Computed values

| formula | space group | experiment | theory | minimum vertical gap E_g,dir in qsGW [eV] |
|---|---|---|---|---|
| CaC2O2N2 | R3c | - | QSGW | 7.37 |
| Sr3Ga2O6 | I4/mmm | - | QSGW | 5.65 |
| CaBiS2F | P4/nmm | - | QSGW | 1.33 |
| BiTeCl | P63mc | band gap = 0.7 eV (polar hexagonal layered, optical spectroscopy) | QSGW | 2.19 |
| TlAgCd2Se4 | I-42m | - | QSGW | 1.00 |
| InAsSe | Pnma | - | QSGW | 1.52 |
| Cs2ZnSnTe4 | I-42m | - | QSGW | 2.99 |
| rocksaline MgMoN2 | - | - | QSGW | 2.39 |